| Formula | Space group | System | experimental value | Functional | Remark | Theoretical minimum direct band gap [eV] |
|---|---|---|---|---|---|---|
| defect chalcopyrite mercury indium selenide | - | - | band gap 1.45 eV | vdW-DF2 | - | 0.28 |
| Ba1 O12 Sm2 Ti4 | Pm, #6 | - | - | r²SCANh | 4f levels left out | 3.54 |
| alpha-BaZn2As2 | - | r2SCAN-optimized structure | - | r²SCAN with spin-orbit coupling | - | 0.48 |
| pyrope (Mg3Al2Si3O12) | - | r2SCAN-optimized structure | band gap 8.7 eV (pyrope, 300 K, normal-incidence specular reflectance) | CAM-B3LYP | - | 10.51 |
| KTP-type RTA | - | - | - | PBE0 | - | 5.79 |
| Bi3 Cl1 O4 | C2/c, #15 | r2SCAN-optimized structure | - | G₀W₀@PBE | - | 3.85 |
| O20 P5 Rb3 Ti3 | Pca21, #29 | r2SCAN-optimized structure | band gap 3.54 eV (orthorhombic, UV-Vis diffuse reflectance) | hybrid DFT (HSE06) | - | 4.40 |
| thallium arsenic selenide | R3m, #160 | r2SCAN+rVV10 optimized structure | band gap 1.3 eV | DD-r²SCANH with spin-orbit coupling | - | 1.07 |
| alpha-caesium lead chloride | - | - | - | hybrid DFT (HSE06) | - | 2.85 |
| alpha-Bi2O2(SeO3) | - | - | - | BLYP | - | 3.04 |
| Na3WO4Cl | P4/nmm | - | - | hybrid DFT (HSE06) | - | 6.28 |
| calcite CaCO3 | R-3c | - | - | HSE06+D3 | - | 7.38 |
| Ca12Al14O33 | I-4 | on the r2SCAN structure | Ca12Al14O33 (I-43d): band gap 7.0 eV (stoichiometric insulating C12A7, approximate) | DD-RSH-CAM | - | 5.17 |
| Eu1 Li1 P1 Se4 | Ama2, #40 | - | optical gap 2.0 eV (at an unstated temperature) | r²SCAN+D3 | - | 0.13 |
| Cs2 P2 Se6 Sn1 | P21/c, #14 | r2SCAN+rVV10 optimized structure | band gap 2.06 eV (monoclinic) | PBEsol-1/2 | - | 2.51 |
| magnesium dibromide | P-3m1, #164 | - | band gap 8.2 eV | B3LYP | it relaxed far from the starting structure | 6.21 |
| chalcopyrite copper aluminium ditelluride | - | - | band gap 2.06 eV | revTPSS | - | 1.37 |
| tetragonal barium molybdate(VI) | - | - | optical gap 4.47 eV (scheelite, powder, ball-milled 30 min at 850 rpm, crystallite size 27 nm, UV-Vis absorption) | BEEF-vdW | - | 4.04 |
| wurtz-stannite Cu2MgSiS4 | - | r2SCAN-optimized structure | band gap 3.2 eV (powder, UV/Vis/NIR diffuse reflectance) | TASK | - | 3.11 |
| Ba3 Ho2 P4 S16 | Pbcn, #60 | r2SCAN-optimized structure | - | r²SCANh | 4f levels left out | 3.39 |
| Cd1 Cs1 Se3 Y1 | Cmcm, #63 | r2SCAN+rVV10 optimized structure | optical gap 2.54 eV (for light along the 11.1 Å axis, at an unstated temperature, by optical absorption, on a single crystal) | HSE06 with spin-orbit coupling | - | 3.02 |
| Ba3 Gd2 P4 S16 | Pbcn, #60 | - | - | hybrid DFT (HSE06) | - | 3.47 |
| caesium silver bismuth chloride double perovskite | Fm-3m, #225 | - | - | DFT (r2SCAN) | - | 3.18 |
| Ba3 Ge1 S5 | Pnma, #62 | - | band gap 3.0 eV (orthorhombic, single crystal) | r²SCAN+D3 | - | 2.62 |